First-principles data

r2SCAN+D3(BJ)-ATM predicts that a (110) slab of orthorhombic NaO (space group Cmce) (8.6 Å film) has an ionization potential of 3.46 eV.
AM05 predicts that Pb substituting for Sn in D019 Ti3Sn (space group P63/mmc) (1 in 6) has a DOS within ~0.4 eV of E$_{F}$ of 1.242 states/eV per atom.
HSE06 predicts that hexagonal CrIr$_{2}$ (space group P-62m) has a DOS within ~0.4 eV of E$_{F}$ of 0.698 states/eV per atom.
r2SCAN+rVV10 predicts that monoclinic Mn$_{3}$Al$_{9}$Ga (space group C2/m) (middle pair) has a DOS within ~0.4 eV of E$_{F}$ of 0.393 states/eV per atom, a near-E$_{F}$ spin polarization of -14.11 %, a total magnetization of the cell of 10.75 μB and a maximum site-projected spin moment of 2.124 μB.
r2SCAN predicts that a (100) slab of orthorhombic WAlO$_{4}$ (space group Cmmm) (6.3 Å film) has a specific surface energy of 1.95 J/m2.
rev-vdW-DF2 predicts that a neutral Pd vacancy (site 1 of 3) in Ba2SrPd9 (space group C2/m) (36-atom cell, from the pure elements) (remark: doubtful: it includes the strain energy of another functional's geometry) has an E$_{f}$ of 1.24 eV.
r2SCAN gives Li substituting for Cu in LaYPdCu (space group F-43m) (1 in 8) a DOS within ~0.4 eV of E$_{F}$ of 0.699 states/eV per atom.
LDA gives orthorhombic Hf$_{5}$WCu$_{2}$ (space group Fmmm) a calculated bandgap energy of 0.00 eV.
PET-OMat-S (machine-learned potential) predicts that a neutral Ag vacancy defect (v$_\text{Ag}$) in monoclinic RbKAgP (space group P2$_{1}$/m) (32-atom cell, from the pure elements) (remark: doubtful: the cell isn't fully relaxed) has an E$_{f}$ of 1.18 eV.
r2SCAN+rVV10 gives a neutral Co vacancy defect (v$_\text{Co}$) (next to 12 Co) in cubic Co$_{7}$Cu (space group Fm-3m) (32-atom cell, Cu-rich) an E$_{f}$ of 1.70 eV.
LDA predicts that monoclinic KCN$_{5}$O$_{2}$ (space group Cc) (remark: doubtful: it includes the strain energy of another functional's geometry) has a formation energy from the elements of -0.55 eV per atom.
r2SCAN+rVV10 predicts that orthorhombic HfTe$_{5}$ (space group Cmcm) has a unit-cell edge length a of 4.000 Å, a b-axis lattice constant of 14.73 Å and a c-axis length of 13.66 Å. Experiment gives HfTe5 (Cmcm) a = 3.974, b = 14.492, c = 13.73 Å (diffraction, on the paper's own axes).
r2SCAN gives monoclinic Ti$_{8}$Al$_{2}$C$_{3}$NO$_{2}$ (space group Cm) an average volume per atom of 11.7 Å³/atom.
r2SCAN predicts that monoclinic SrMg$_{5}$Te$_{5}$Se (space group Cm) has a formation energy from the elements of -1.19 eV per atom.
vdW-DF3-opt1 predicts that tetragonal V$_{2}$RhPd$_{2}$ (space group I4/mmm) has a calculated bandgap energy of 0.00 eV.
HISS gives a slab cut parallel to the (11-20) plane of RhCo$_{3}$Pt (about 8 Å thick, with Ir for the outermost Rh) a DOS within ~0.2 eV of E$_{F}$ of 0.199 states/eV per atom, a near-E$_{F}$ spin polarization of 24.50 % and a maximum site-projected spin moment of 2.344 μB.